DFT results

Crystal, Symmetry, System, Theory, Cell volume per atom [Å³/atom], measured
K2TeO4, I4/mmm, -, DFT (PBEsol), 15.1, K2TeO4 (Pnma): volume 18.52 Å³/atom (diffraction)
CsRbHOCl, P1, -, r2SCAN+D3(BJ), 26.6, -
BaPbTe2, R-3m, -, r2SCAN meta-GGA, 39.4, -
A15 V3Ge, Pm-3n, -1.5% [001] uniaxial strain, TM, 13.1, unstrained V3Ge (Pm-3n): volume 13.65 Å³/atom (diffraction)
Ti3W, Pm-3n, -, r2SCAN+SOC, 16.6, -
guanajuatite (Bi2Se3), -, -, BEEF-vdW, 31.3, volume 28.11 Å³/atom (diffraction)
Zr3W2AlC2, P3m1, -, DFT (PBEsol), 15.6, -
SrPt2Cd3, P6/mmm, -, mBEEF, 22.0, -
GaIn4BAs6, Cm, -, DFT (PBEsol), 24.4, -
TaW3, Immm, +2% biaxial strain in the (001) plane, r2SCAN meta-GGA, 16.7, -
Mo2STe3, P-3m1, -, BEEF-vdW, 24.9, -
Ba3Lu4O9, R3, -0.75% uniaxial strain along [1-100], PET-OMat-S (machine-learned potential), 16.3, unstrained Ba3Lu4O9 (R3): volume 16.24 Å³/atom (diffraction)